Formula	Symmetry	Case	Theory	Remark	Result	measured
Zn₂PN₃	No. 36	+2.4% uniaxial strain along [100]	DFT (PBEsol)	-	reciprocal of the direction-averaged inverse hole effective mass 0.844 m_0; strain energy 4.898 meV atom⁻¹; stress along the uniaxial loading direction (positive for tension) 6.357 GPa	-
LiLu₂NbO₆	No. 14	+0.8% biaxial strain in the (010) plane	DFT (PBEsol)	doubtful	reciprocal of the direction-averaged inverse hole effective mass 2.213 m_0	-
Cs2CAs2	I4/mmm	-	TASK	-	reciprocal of the direction-averaged inverse hole effective mass 1.471 m_0	-
C₅H₄Br₂OS₂	No. 15	at 1 GPa	r2SCAN+D3(BJ)	-	reciprocal of the direction-averaged inverse hole effective mass 0.961 m_0	-
ordered Hf₀.₇₅Ti₀.₂₅S₂	No. 166	-	DFT-LDA	-	reciprocal of the direction-averaged inverse hole effective mass 0.298 m_0	-
C₆H₂Cl₂O₄	No. 14	-	rVV10	-	reciprocal of the direction-averaged inverse hole effective mass 2.763 m_0	-
Sc₂CF₂	No. 166	+2.25% shear strain between [11-20] and [0001]	DFT-LDA	doubtful	reciprocal of the direction-averaged inverse hole effective mass 1.020 m_0	-
cadmium dolomite (MgCdC₂O₆)	-	-4.5% uniaxial strain along [11-20], other dimensions held	r2SCAN meta-GGA	doubtful	reciprocal of the direction-averaged inverse hole effective mass 2.341 m_0	-
KNiO₆I	No. 149	-	vdW-DF-C09	doubtful	reciprocal of the direction-averaged inverse hole effective mass 4.029 m_0	-
CH₇N₇O₄	No. 7	-3% biaxial strain in the (001) plane	rVV10	doubtful	reciprocal of the direction-averaged inverse hole effective mass 3.693 m_0	-
Ga2Sc3N5	C2/m	-	r2SCAN meta-GGA	-	reciprocal of the direction-averaged inverse hole effective mass 0.485 m_0	-
Rb2TeBr2Cl2I2	C2/m	-	DFT (PBEsol)	-	reciprocal of the direction-averaged inverse hole effective mass 1.045 m_0	-
wurtzite cadmium selenide	-	+2.4% uniaxial strain along [1-100]	optB88-vdW	-	reciprocal of the direction-averaged inverse hole effective mass 0.136 m_0; strain energy 1.915 meV atom⁻¹; stress along the uniaxial loading direction (positive for tension) 0.893 GPa	unstrained CdSe (P63mc): hole mass = 0.6 m_e (density-of-states)
ordered SrS₀.₅Te₀.₅	No. 129	-	SCAN	-	reciprocal of the direction-averaged inverse hole effective mass 0.669 m_0	-
delafossite copper aluminum oxide	No. 166	-1% uniaxial strain along [0001]	DFT-LDA	doubtful	reciprocal of the direction-averaged inverse hole effective mass 2.532 m_0	unstrained CuAlO2 (delafossite 3R, R-3m): hole mass = 0.6 m_e (single crystal, in the basal plane, 300 K, ARPES)
In2Al3N5	C2/m	-1% biaxial strain in the (001) plane	r2SCAN meta-GGA	-	reciprocal of the direction-averaged inverse hole effective mass 0.607 m_0; strain energy 2.799 meV atom⁻¹; mean biaxial stress (tension positive) -4.310 GPa	-
K2NiF4-type rubidium tetrafluorozincate	-	-	BLYP	doubtful	reciprocal of the direction-averaged inverse hole effective mass 2.224 m_0	-
ordered Ga₀.₂Al₀.₈As	No. 119	+2% uniaxial strain along [110]	vdW-DF	-	reciprocal of the direction-averaged inverse hole effective mass 0.230 m_0	-
zirconia (ZrO₂)	No. 137	+2.25% shear strain between [001] and [110]	WC	doubtful	reciprocal of the direction-averaged inverse hole effective mass 1.568 m_0	-
thiourea phase V (CH₄N₂S)	-	at 4 GPa	HSE06+D3	doubtful	reciprocal of the direction-averaged inverse hole effective mass 0.973 m_0	-
Ba2BiTaO6	R-3	+1.2% shear strain between [1-100] and [0001]	DFT (PBEsol)	doubtful	reciprocal of the direction-averaged inverse hole effective mass 0.414 m_0	-
K₂SiAsP	No. 46	-	AM05	-	reciprocal of the direction-averaged inverse hole effective mass 0.907 m_0	-
ordered Sn₀.₂Si₀.₈C	No. 8	-	r2SCAN meta-GGA	-	reciprocal of the direction-averaged inverse hole effective mass 0.615 m_0	-
C2HgN2Se2	P21/c	-	DFT-LDA	-	reciprocal of the direction-averaged inverse hole effective mass 1.162 m_0	-
C24H22N2O4	P-1	at 1.5 GPa	GLLB-SC	doubtful	reciprocal of the direction-averaged inverse hole effective mass 2.231 m_0	-
Hg2Zn5S7	R3m	-	r2SCAN+rVV10	-	reciprocal of the direction-averaged inverse hole effective mass 0.471 m_0	-
ordered In₀.₂₅Sc₀.₇₅N	No. 160	+3.6% biaxial strain in the (0001) plane	r2SCAN meta-GGA	-	reciprocal of the direction-averaged inverse hole effective mass 0.696 m_0; mean biaxial stress (tension positive) 8.837 GPa	-
CaSc₂SiO₆	No. 9	on the lattice of CaAl2SiO6	DFT (PBEsol)	doubtful	reciprocal of the direction-averaged inverse hole effective mass 2.332 m_0	-
Al₄Ti₃O₁₂	No. 148	-	DFT (PBEsol)	-	reciprocal of the direction-averaged inverse hole effective mass 1.045 m_0	-
Nb₃TeI₇	No. 156	-0.8% uniaxial strain along [11-20]	r2SCAN+D3(BJ)	doubtful	reciprocal of the direction-averaged inverse hole effective mass 2.086 m_0	-
CuAu-ordered CuGaS2	P-4m2	-	r2SCAN+rVV10	-	reciprocal of the direction-averaged inverse hole effective mass 0.424 m_0	CuGaS2 (phase not stated): hole mass = 0.69 m_e (average)
SrPdSb2O6	R3	-	r2SCAN meta-GGA	-	reciprocal of the direction-averaged inverse hole effective mass 4.516 m_0	-